DFT results

| Crystal | Symmetry | Case | lab value | Method | Remark | Result |
|---|---|---|---|---|---|---|
| YSc2AlN4 | Cm | - | - | DFT-PBEsol | doubtful: the gap is so narrow that the bands may be inverted | mh* (harmonic average over directions) 0.472 m0 |
| Bi2O2Se | I4/mmm | +1.5% uniaxial strain along [100] | unstrained Bi2O2Se (I4/mmm): hole mass 2.41 m_e (single crystal, longitudinal, ARPES) | DFT-r2SCAN | - | mh* (harmonic average over directions) 0.510 m0; total energy per atom referenced to zero strain 1.687 meV/atom; uniaxial tensile stress (negative in compression) 1.920 GPa |
| AlIn3S4 | Cc | - | - | DFT-PBEsol | - | mh* (harmonic average over directions) 0.428 m0; energy per atom referenced to the Pm atomic arrangement -7.275 meV/atom |
| Al3As6In4P | R3m | - | - | r²SCAN-L | - | mh* (harmonic average over directions) 0.171 m0 |
| Cu2SiSe3 | Cmc21 | - | - | DFT (LDA) | doubtful | mh* (harmonic average over directions) 0.572 m0 |
| As3Cd2Ge2P | C2 | - | - | r²SCAN+D3(BJ) | - | mh* (harmonic average over directions) 0.070 m0 |
| Mg3Hg2Se5 | I-4m2 | - | - | DFT (LDA) | - | mh* (harmonic average over directions) 0.283 m0 |
| Mg4Se5Zn | R-3m | - | - | DFT-r2SCAN | - | mh* (harmonic average over directions) 0.623 m0 |
| CoH6LiPb | P3m1 | - | - | DFT-PBEsol | doubtful | mh* (harmonic average over directions) 2.055 m0 |
| titanite-type CaO5Si2 | - | - | - | AK13 | doubtful | mh* (harmonic average over directions) 2.980 m0 |
| Al2O6SnSr | R32 | - | - | DFT-r2SCAN | doubtful | mh* (harmonic average over directions) 2.175 m0 |
| B3O15P3PbSr2 | C2 | +1% uniaxial strain along [100] | - | DFT-r2SCAN | doubtful | mh* (harmonic average over directions) 1.661 m0 |
| INaO6Pt | P312 | - | - | DFT-PBEsol | - | mh* (harmonic average over directions) 2.986 m0; Voigt–Reuss–Hill shear modulus 32.73 GPa; Young's modulus (Voigt–Reuss–Hill average) 83.80 GPa; elastic constant C11 210.0 GPa; elastic constant C12 101.0 GPa |
| Ga7AlN8 | Cm | - | - | DFT-PBEsol | - | mh* (harmonic average over directions) 0.527 m0 |
| 1T-hafnium disulfide | - | +2% uniaxial strain along [0001], other dimensions held | - | DFT-r2SCAN | - | mh* (harmonic average over directions) 0.357 m0 |
| C14H12N2S4 | P-1 | at 2 GPa | - | DFT (LDA) | - | mh* (harmonic average over directions) 2.981 m0 |
| Hf2NiPtSi2 | R3m | - | - | WC | - | mh* (harmonic average over directions) 0.687 m0 |
| ZrSnSi2O8 | I-4 | +1.5% biaxial strain in the (001) plane | - | mBJ | doubtful | mh* (harmonic average over directions) 2.030 m0 |
| Cl6ITl | R-3m | - | - | WC | doubtful | mh* (harmonic average over directions) 1.615 m0 |
| Cd5Se7Zn2 | R3m | - | - | optPBE-vdW | - | mh* (harmonic average over directions) 0.181 m0 |
| C4H3BrN2 | P21/c | at 3 GPa | - | DFT (LDA) | - | mh* (harmonic average over directions) 1.331 m0 |
| double perovskite Ba2ILiO6 | - | - | - | DFT-HSE06 | doubtful | mh* (harmonic average over directions) 1.719 m0 |
| Cl3CsLi2 | P-4m2 | on the lattice of CsLi2Br3 | - | AM05 | doubtful | mh* (harmonic average over directions) 4.375 m0 |
| nitronium nitrate (dinitrogen pentoxide) | - | - | - | HSE06+D3 | doubtful | mh* (harmonic average over directions) 3.684 m0 |